Compound  Space group  System  Theory  Remark  Calculated widest gap near the Fermi level [eV]  Calculated gap between filled and empty levels [eV]  measured
CuSiO3  Pmma  Sb substituting for Cu, 1 in 8  rVV10  not the ground state  1.368  0.000  undoped CuSiO3 (dehydrated dioptase, R-3): band gap = 3.52 eV (powder, 300 K, UV-VIS reflectance)
strontium tin oxide  #74  substitutional Ru on the Sn site (RuSn), 1 out of 6  PBE0  doubtful  2.607  2.607  undoped SrSnO3 (Pnma): band gap = 4.16 eV